Simulation summary

CoNiP (cobalt nickel phosphide) (space group P4/nmm), biaxially strained by -3% in the (100) plane / SCAN (remark: doubtful: the average over energy may be far from the value at the Fermi level itself, and can even change the other way) / average DOS within approximately ±0.2 eV of the Fermi level: 0.156 states/eV per atom
C₁₄H₁₆Cl₂N₂O₆ (space group P1̄), biaxially strained by -2.4% in the (100) plane / r2SCAN+D3(BJ) / average volume per atom: 9 Å3/atom [observed: unstrained C14H16Cl2N2O6 (P-1): volume 9.91 Å³/atom (180 K, diffraction)]
Fe-Co-Pd compound FeCo₃Pd₃ (space group Cm) / PET-OMat-S (machine-learned potential) / GH: 61.48 GPa / modulus of elasticity (Hill average): 161.7 GPa / Poisson's ratio νH in the Hill approximation: 0.315 / longitudinal wave speed cL in a polycrystal: 4.769 km s⁻¹ / transverse elastic wave velocity in the polycrystal: 2.480 km s⁻¹ / Debye temperature derived from elastic moduli: 350.6 K
Mn-Fe-Pd compound MnFe₆Pd (space group Pmm2) / PET-OMat-S (machine-learned potential) / average volume per atom: 12 Å3/atom
c-S₂Ti, uniaxial [001] strain of -0.8% / r²SCAN / density ρ: 3.162 g/cm^3 / average nearest-neighbor distance: 2.422 angstrom / shortest bond length from S to its first coordination sphere: 2.422 angstrom / d_max from S to its first coordination shell: 2.429 angstrom / avg. transverse strain εT: 0.247 % [observed: unstrained S2Ti (P-3m1): density 3.22 g/cm³ (293 K)]
W5Ir (space group Cmmm) / SevenNet-l3i5 (machine-learned potential) / average volume per atom: 16 Å3/atom
YFeB (space group P4/nmm), +1% biaxial strain in the (001) plane / GGA-PBEsol / (001) out-of-plane strain: -0.910 %
O₈Se₂SrTl₂ (space group R3̄m) / HISS+SOC (remark: without LO-TO splitting) / top zone-centre optical mode: 947 1/cm